- wurtzite BeSe: r²SCAN volume 17.3 Å³ per atom
- rock salt ScP: rev-vdW-DF2 volume 18.6 Å³ per atom [experiment: volume = 18.74 Å³/atom (diffraction)]